{"formula": "C1 Cd1 Ti3", "sg": "Pm3̄m", "xc": "DFT (r2SCAN)", "cell volume per atom [Å^3/atom]": 15.1}
{"formula": "Al1 In3 P4", "sg": "P4̄3m", "xc": "PET-OMAD-S (machine-learned potential)", "cell volume per atom [Å^3/atom]": 24.0}
{"formula": "Ca4 O3 S1", "sg": "Pm3̄m", "xc": "DFT (PBEsol)", "cell volume per atom [Å^3/atom]": 16.2}
{"formula": "β-cristobalite SiO2", "sg": "I-42d", "case": "-3% biaxial strain in the (110) plane", "xc": "DFT (PBEsol)", "cell volume per atom [Å^3/atom]": 14.3, "experiment": "unstrained SiO2 (P3121): volume = 12.58 Å³/atom (diffraction)"}
{"formula": "calcium dicarbide", "sg": "I4/mmm", "case": "at a pressure of 10 GPa", "xc": "PET-MAD-S 1.6 (machine-learned potential)", "cell volume per atom [Å^3/atom]": 14.0, "experiment": "CaC2 (P-1) at ambient pressure: volume = 16.32 Å³/atom (diffraction)"}
{"formula": "AgAl3", "sg": "I4/mmm", "xc": "DFT (PBEsol)", "cell volume per atom [Å^3/atom]": 16.4}
{"formula": "wurtzite zinc telluride", "xc": "DFT-LDA", "cell volume per atom [Å^3/atom]": 27.1, "experiment": "volume = 27.59 Å³/atom (diffraction)"}
{"formula": "As1 B1 Ga1 N1", "sg": "P6̄m2", "xc": "PET-OMAD-S+D3(BJ) (machine-learned potential)", "cell volume per atom [Å^3/atom]": 15.1}